Q: What does PBEsol+SOC give for GaPd (Pm3̄m)?
A: The calculated E_gap is 0.00 eV.

When unstrained CuGaSnSe4 (tetragonal) is measured, the band gap is 1.42 eV.
Q: What does DFT-r2SCAN give for CuGaSnSe4 (I-4) (-2% biaxial strain in the (001) plane)?
A: The calculated E_gap is 0.71 eV.

Task: estimate the HSE06+D3 result for C₆H₈O₄ (P1) ((010) biaxial strain, ε = +2.4%).
Answer: calculated E_gap 4.94 eV

Task: estimate the rev-vdW-DF2 result for Mo3WO12 (Cm) (+3% biaxial strain in the (001) plane).
Answer: calculated E_gap 1.95 eV

Q: What does MS0 give for AlBi₂FeO₆ (P4/mmm)?
A: The calculated E_gap is 0.00 eV.

Q: What does DD-RSH-CAM give for HgInTeI (P3m1) (-1.6% biaxial strain in the (0001) plane)?
A: The calculated E_gap is 2.03 eV.

Q: What does MS0 give for Mo₃S₃Se₇Sn₂ (P3m1)?
A: The calculated E_gap is 0.00 eV.

Q: What does DD-r2SCANH+SOC give for InS₂Sc (P6₃/mmc) ((101̄0) biaxial strain, ε = -0.5%)?
A: The calculated E_gap is 1.04 eV.

Task: estimate the mBEEF result for InAlSb2 (P63mc).
Answer: calculated E_gap 0.00 eV

Task: estimate the EV93 result for La₄O₇Pd (C2/m) (-4.5% uniaxial strain parallel to [100]).
Answer: calculated E_gap 0.50 eV

Task: estimate the r2SCANh result for CsPbBr3 (P4/mbm) (-2% uniaxial strain along [100]).
Answer: calculated E_gap 2.69 eV

Task: estimate the PBEsol+SOC result for ordered ZrSi₀.₅Ge₀.₅ (Fm3̄m) (under 12 GPa).
Answer: calculated E_gap 0.00 eV

Q: What does DFT-HSE06 give for AuGa₄InSe₈ (P4̄2m)?
A: The calculated E_gap is 1.02 eV.

Task: estimate the DFT-HSE06 result for CSe2 (Cmce).
Answer: calculated E_gap 2.57 eV

Q: What does PBE0@PBE give for Mo4SeTe7 (P3m1) (-3.6% biaxial strain in the (0001) plane, other dimensions held)?
A: The calculated E_gap is 1.61 eV.

When CuGaS2 (I-42d) is measured, the band gap is 2.43 eV (chalcopyrite).
Q: What does DFT-HSE06 give for chalcopyrite CuGaS₂?
A: The calculated E_gap is 2.20 eV.

When unstrained Sb2SnZn (chalcopyrite, I-42d) is measured, the band gap is 0.4 eV.
Task: estimate the HSEsol+SOC result for chalcopyrite Sb₂SnZn (-3% biaxial strain in (110), no Poisson relaxation).
Answer: calculated E_gap 0.36 eV

Task: estimate the DFT-PBEsol result for VZn (P4/nmm).
Answer: calculated E_gap 0.00 eV

Q: What does DFT-HSE06 give for Ge₂Mn (C2/m)?
A: The calculated E_gap is 0.00 eV.

Task: estimate the HSE06@PBE result for GaAl3As2P2 (Pm).
Answer: calculated E_gap 2.11 eV

Task: estimate the DFT-PBEsol result for N₂TeZr₂ (P6₃/mmc).
Answer: calculated E_gap 0.00 eV

Task: estimate the DFT-HSE06 result for AlCs₂H₅ (P4/mmm).
Answer: calculated E_gap 3.16 eV

Task: estimate the r2SCANh result for Cl₂MnN₃SSe (P1̄).
Answer: calculated E_gap 1.04 eV

Q: What does PBEsol+DMFT give for Pt₅V₃ (Cmmm)?
A: The calculated E_gap is 0.00 eV.